Calculated properties

## orthorhombic Ca2Ir2Ga (Immm, no. 71)
PET-OMat-S (machine-learned potential) results
cell volume per atom: 20.8 A^3/atom

## tetragonal CoPdNi2 (P4/mmm, no. 123)
EAM (force field) results
cell volume per atom: 12.1 A^3/atom

## monoclinic ZnCd5Se3Te3 (Pm, no. 6)
Stillinger-Weber (force field) results
cell volume per atom: 29.8 A^3/atom

## Al5P2AsSb2 (R3m)
HSE results
cell volume per atom: 24.3 A^3/atom

## Ti2BiSb (P21)
PET-MAD-S 1.6 (machine-learned potential) results
cell volume per atom: 20.8 A^3/atom

## BaSc2As2 (I4/mmm)
r²SCAN results
cell volume per atom: 27.2 A^3/atom

## monoclinic BeZnSiGeAs4 (C2, no. 5)
PET-MAD-S 1.6 (machine-learned potential) results
cell volume per atom: 20.7 A^3/atom

## SbInSeTe2 (R3m)
PET-OMAD-S+D3(BJ) (machine-learned potential) results
cell volume per atom: 27.1 A^3/atom

## monoclinic Ag2Al3 (C2/m, no. 12)
PET-OMAD-S (machine-learned potential) results
cell volume per atom: 16.2 A^3/atom

## YNiO3 (Pnma)
r²SCAN results
cell volume per atom: 10.5 A^3/atom

## monoclinic Zr2SOH2Br2 (Pm, no. 6)
SevenNet-l3i5+D3(BJ) (machine-learned potential) results
cell volume per atom: 17.7 A^3/atom

## monoclinic Ir2Co (C2/m, no. 12)
GGA-PBEsol results
cell volume per atom: 12.9 A^3/atom

## orthorhombic TaNb11 (Immm, no. 71)
MACE-MPA-0 (machine-learned potential) results
remark: doubtful: it relaxed to a cell whose proportions differ from the given one's by over 8%
cell volume per atom: 18.3 A^3/atom

## monoclinic GaAl2N3 (Cc, no. 9)
HSE results
cell volume per atom: 10.7 A^3/atom

## rhombohedral SrTiF6 (R-3m, no. 166)
GGA-PBEsol results
cell volume per atom: 12.9 A^3/atom

## cubic Ca4Po3Te (Pm-3m, no. 221)
r²SCAN results
cell volume per atom: 34.4 A^3/atom

## TiVO3 (R3c)
r²SCAN results
remark: not the ground state
cell volume per atom: 10.4 A^3/atom

## rhombohedral CoPtNi5 (R3m, no. 160)
GGA-PBEsol results
cell volume per atom: 11.3 A^3/atom

## trigonal Sc3HfSn2C2 (P3m1, no. 156)
GGA-PBEsol results
cell volume per atom: 17.5 A^3/atom

## orthorhombic TaTi4WRu6 (Imm2, no. 44)
GGA-PBEsol results
cell volume per atom: 14.4 A^3/atom

## 2H-AuAlO2 (P63/mmc, no. 194)
SevenNet-l3i5 (machine-learned potential) results
cell volume per atom: 11.5 A^3/atom

## orthorhombic MnAu5Cu6 (Immm, no. 71)
SevenNet-0 (machine-learned potential) results
cell volume per atom: 14.7 A^3/atom

## Pb4SSeTe2 (Cm)
GGA-PBEsol results
cell volume per atom: 30.0 A^3/atom

## tetragonal VIr2Zn (P4/mmm, no. 123)
r²SCAN results
cell volume per atom: 13.7 A^3/atom

## monoclinic Cu2VSe3S (Cm, no. 8)
r2SCAN+D3(BJ) results
cell volume per atom: 22.1 A^3/atom

## monoclinic Ga2TeS (Cm, no. 8)
rev-vdW-DF2 results
cell volume per atom: 26.2 A^3/atom

## orthorhombic SrPb4Se4S (Immm, no. 71)
BEEF-vdW results
cell volume per atom: 30.5 A^3/atom

## BaSc4Ga5 (P4/mmm)
r²SCAN results
cell volume per atom: 21.0 A^3/atom

## hexagonal V4AuAlC2 (P-6m2, no. 187)
GGA-PBEsol results
cell volume per atom: 11.9 A^3/atom

## HfGa2-type TiAl2
PET-MAD-S 1.6 (machine-learned potential) results
cell volume per atom: 15.7 A^3/atom
measured: TiAl2 (Cmmm): volume 16.09 Å³/atom (diffraction)

## monoclinic Hf2Ti2Se5Te3 (Pm, no. 6)
r2SCAN+D3(BJ) results
cell volume per atom: 25.9 A^3/atom

## H2P2ZrO6 (P-3)
r2SCAN+D3(BJ) results
cell volume per atom: 12.4 A^3/atom
measured: H2P2ZrO6 (P-3m1): volume 12.89 Å³/atom (diffraction)